Simulation summary

crystal, space group, case, functional, remark, result, experiment
LiNbO2, P63/mmc, -, r²SCAN, -, directional harmonic mean hole mass ⟨1/mh*⟩⁻¹ 0.660 m₀, -
MgAl4HfN6, Cm, -, PBEsol, -, V/N 11.4 Å³/atom, -
InGaSeTe, P-6m2, -, HSE06, -, calculated min. direct gap 0.948 eV, -
La3Y3TaNbO14, P1, "+1.6% biaxial strain in the (001) plane, other dimensions held", PBEsol, doubtful, effective mass of electrons 1.70 m₀, -
diantimony tritelluride (Sb2Te3), -, "2D sheet, -1.5% biaxial strain in its plane", PBEsol, -, mean nearest-neighbor separation 2.999 Å; geometric thickness (center to center of the outermost atoms) 7.457 Å; minimum distance from Sb to its nearest neighbors 2.967 Å; maximum first-shell bond length around antimony 3.129 Å, -
Na4Mn4PAs3, P4mm, -, SevenNet-l3i5 (machine-learned potential), doubtful: it relaxed to a cell whose proportions differ from the given one's by over 8%, lowest optical-branch frequency at the BZ center (negative for an imaginary mode) 31.23 1/cm, -
Ta2W3, Fmmm, +1% uniaxial strain along [100], PBEsol, -, maximum first-shell bond length around tantalum 3.282 Å; mean transverse strain ε_trans -0.335 %, -
In7NP3As3, Imm2, "+1.5% biaxial strain in the (001) plane, other dimensions held", GFN1-xTB (tight binding), -, strain energy per atom 4.588 meV atom⁻¹; average of the two in-plane principal stresses (tension taken as positive) 1.864 GPa, -
MnFe2Ni9, Cmmm, -, r²SCAN, doubtful: it includes the strain energy of another functional's geometry, ΔEf -0.16 eV per atom, -
LiH, Fm-3m, -, LDA, without LO-TO splitting, highest phonon wavenumber at q = 0 (without LO–TO splitting) 656 1/cm, highest zone-centre phonon 592 cm⁻¹ (zone-centre TO phonon)
CdHgZnSe3, Imm2, -, SevenNet-l3i5 (machine-learned potential), -, shear modulus (VRH average) 15.49 GPa; E_VRH 41.92 GPa; Poisson's ratio (Hill) 0.353; polycrystalline longitudinal sound velocity 3.350 km/s; transverse sound velocity vt of the polycrystalline aggregate 1.597 km/s; ΘD (elastic) 176.1 K, -
Ta5NbN6, Pmm2, -, PBEsol, -, V/N 10.6 Å³/atom, -